First-principles data

## monoclinic NFO (space group C2)
r2SCAN+U results
formation energy from the elements: -1.52 eV per atom
lab value: NiFe2O4 (Fd-3m): formation enthalpy = -1084 kJ/mol (298 K)

## trigonal Cr2Ag3F12 (space group P-31m)
r2SCAN+U results
formation energy from the elements: -2.10 eV per atom

## rhombohedral AlFeO3 (space group R32)
r2SCAN+U results
formation energy from the elements: -2.51 eV per atom

## tetragonal Mn2Cs7F11 (space group I4/mmm)
r2SCAN+U results
formation energy from the elements: -2.96 eV per atom

## hexagonal CoThP (space group P63/mmc), no spin
r²SCAN results
formation energy from the elements: -1.11 eV per atom

## monoclinic Be4ZnO5 (space group P21)
r²SCAN results
formation energy from the elements: -2.67 eV per atom

## GdCdZn (space group P63/mmc)
r²SCAN results
formation energy from the elements: -0.35 eV per atom

## orthorhombic NbTa3SiTe4 (space group Pbam)
r2SCAN+rVV10 results
formation energy from the elements: -0.61 eV per atom

## Pt3Au2Ga6Al4 (space group R-3m)
r²SCAN results
formation energy from the elements: -0.60 eV per atom

## tetragonal CuFrCl3 (space group I4/mcm)
r2SCAN+rVV10 results
formation energy from the elements: -1.44 eV per atom

## monoclinic CoCuRbF6 (space group C2/c)
r²SCAN results
formation energy from the elements: -2.31 eV per atom

## RhO(OH) (space group Fdd2)
r²SCAN results
formation energy from the elements: -1.03 eV per atom

## orthorhombic In2Co (space group Fddd)
r²SCAN results
formation energy from the elements: 0.04 eV per atom

## rhombohedral barium magnesium carbonate (space group R-3m)
PBE results
formation energy from the elements: -2.15 eV per atom
lab value: formation enthalpy = -2351 kJ/mol, or -2.437 eV/atom (powder, 298.15 K, temperature dependence of the solubility product)

## tetragonal barium tetrafluoroborate (space group P422)
r²SCAN results
formation energy from the elements: -3.43 eV per atom

## orthorhombic CoRb2O3 (space group Cmcm)
r²SCAN results
formation energy from the elements: -1.45 eV per atom